Compound & Space group & System & Theory & Atomic volume [A^3/atom] & expt. \\
\hline
V4SiGe3 & R3 & - & r2SCAN & 13.9 & - \\
NaCl-type LaN & - & - & optB88-vdW & 18.6 & volume = 18.50 Å³/atom (diffraction) \\
TaS & R-3m & - & PBEsol & 15.2 & - \\
Sc2InAlC & P4/mmm & - & r2SCAN & 17.0 & - \\
LaLuCu2O2Te2 & P4mm & - & r2SCAN+D3(BJ)-ATM & 19.0 & - \\
Heusler MnCo2Si & - & ε_biax = -1% in the (001) plane & r2SCAN & 10.8 & unstrained MnCo2Si (Fm-3m): volume = 11.09 Å³/atom (diffraction) \\
Cs2SnTeO6 & R3 & - & SevenNet-l3i5 (machine-learned potential) & 20.3 & - \\
MgSc2Pd3 & P4/mmm & at 5 gigapascals & r2SCAN & 16.5 & - \\
Sc2GeSe4 & Fd-3m & - & r2SCAN & 25.8 & - \\
Sc3Pd2Ni & P4/mmm & -1% uniaxial strain along [110] & MACE-MPA-0 (machine-learned potential) & 17.3 & - \\
Rb2Na2HfTe4 & C222 & - & PET-OMat-S (machine-learned potential) & 44.0 & - \\
ZnBeSi2As4 & I-4 & - & r2SCAN & 20.2 & - \\
Al2BAs3 & Imm2 & ε_biax = +0.5% in the (100) plane & r2SCAN & 19.8 & - \\
Y3SbBi2 & P-3m1 & - & HSE06 & 30.8 & - \\
HfTi3Zn2 & P4mm & - & r2SCAN & 16.9 & - \\
La3YSe6 & P3m1 & - & LDA & 27.7 & - \\
Ti3Pt3PbSi2 & Imm2 & - & PET-OMat-S (machine-learned potential) & 18.4 & - \\
Cd2Zn2S3Te & R3m & - & PET-OMAD-S+D3(BJ) (machine-learned potential) & 23.1 & - \\
Hf4CuC2S & P-6m2 & - & optB88-vdW & 15.2 & - \\
TiTaMo6 & Amm2 & - & EAM (force field) & 16.1 & - \\
AgHg2InS4 & I-42m & - & HSE06 & 25.4 & - \\
In5N2As3 & R3m & at 3 gigapascals & r2SCAN+SOC & 22.0 & - \\
PdAgN2 & P63/mmc & - & r2SCAN+rVV10 & 12.4 & - \\
Ta3MoAsP3 & Amm2 & - & r2SCAN+D3(BJ)-ATM & 15.7 & - \\
chalcopyrite AgTlSe2 & - & ε_biax = -1.5% in the (100) plane & PBEsol & 28.2 & unstrained AgTlSe2 (P-31m): volume = 28.01 Å³/atom (diffraction) \\
Ti3Pt3Ge2Si & I-4m2 & - & PET-OMAD-S (machine-learned potential) & 17.0 & - \\
ilmenite-type MgGeO3 & R-3 & +1.5% biaxial strain in the (10-10) plane & r2SCAN & 9.9 & unstrained MgGeO3 (R-3): volume = 9.67 Å³/atom (diffraction) \\
PbCd3Se3Te & Pmm2 & - & MACE-MPA-0+D3(BJ) (machine-learned potential) & 33.1 & - \\
HfTa3C4 & Pm-3m & - & PBEsol & 11.2 & - \\
W3Cr5 & P4/mmm & - & optB88-vdW & 13.3 & - \\
Y3Sc2GaN6 & C2/m & - & PBEsol & 12.6 & - \\
Ba2Nb2O7 & C2/m & - & r2SCAN & 20.4 & - \\